Calculated properties

ZnHg₂MgS₄ (I4̄2m, #121) by DFT-PBEsol (remark: without LO-TO splitting) -> highest phonon wavenumber at q = 0 (without LO–TO splitting) 333 cm⁻¹
cubic BN, [110]–[001] shear strain: +1.5% by GFN1-xTB (tight binding) (remark: without LO-TO splitting) -> highest phonon wavenumber at q = 0 (without LO–TO splitting) 1024 cm⁻¹ [lab value: unstrained BN (zinc blende (cubic), F-43m): highest zone-centre phonon = 1056 cm⁻¹ (Raman scattering)]
NiAs-type NbS (P6₃/mmc, #194), +3% equibiaxial strain in (101̄0), other strain components zero by hybrid DFT (HSE06) (remark: without LO-TO splitting) -> highest phonon wavenumber at q = 0 (without LO–TO splitting) 347 cm⁻¹
Sr2SI2 (R-3m) by HSE06+D3 (remark: without LO-TO splitting) -> highest phonon wavenumber at q = 0 (without LO–TO splitting) 221 cm⁻¹